Simulation summary

Q: What does DFT-r2SCAN give for cubic AuSc (Pm-3m, no. 221)?
A: The average volume per atom is 19 Å³/atom.
Experimentally, it has a volume of 19.14 Å³/atom (diffraction).

Task: estimate the vdW-DF-cx result for zircon-type VYO4.
Answer: average volume per atom 13 Å³/atom
Measurements on it find a volume of 13.28 Å³/atom (diffraction).